Task: estimate the MACE-MPA-0 (machine-learned potential) result for Hg2Mg2SnTe5 (R3m).
Answer: formation energy per atom -0.40 eV per atom

Task: estimate the PBEsol result for Sn3U (P4/mmm) ((110) biaxial strain, ε = +4.5%).
Answer: V/N 25.2 Å3/atom
Experiment gives unstrained Sn3U (Pm-3m) a volume of 24.75 Å³/atom (diffraction).

Task: estimate the PBEsol result for ordered ZnSe0.75S0.25 (P-43m).
Answer: bulk modulus 68 GPa

Task: estimate the rVV10+U result for BiFe2O6Sc (R3) (NM calculation) (remark: doubtful: it includes the strain energy of another functional's geometry).
Answer: energy difference E − E(FM start) 2052 meV per Fe atom

Q: What does r2SCAN give for ordered GeTe0.2Se0.8 (C2/m) (P = 3 GPa)?
A: The a-axis length is 13.13 angstrom, the unit-cell edge length b is 3.968 angstrom, the cell parameter along the c axis is 9.709 angstrom, the density is 6.081 g/cm3, the nearest-neighbor distance averaged over all atoms is 2.749 angstrom and the average distance from the Ge site to its 6 nearest neighbors is 2.805 angstrom.

Task: estimate the HSE06 result for Lu6O12Te (R-3).
Answer: V/N 13.0 Å3/atom

Q: What does GW (G0W0@r²SCAN) give for C2GeN2Se2 (P-1)?
A: The computed minimum direct band gap is 3.356 eV.

Task: estimate the PET-OMat-S (machine-learned potential) result for CaNbB4 (P6/mmm).
Answer: G_Hill 165.4 GPa, Hill Young's modulus E_H 377.8 GPa, second-order elastic constant C11 456.9 GPa, second-order elastic constant C12 48.24 GPa, second-order elastic constant C13 59.17 GPa and second-order elastic constant C33 346.0 GPa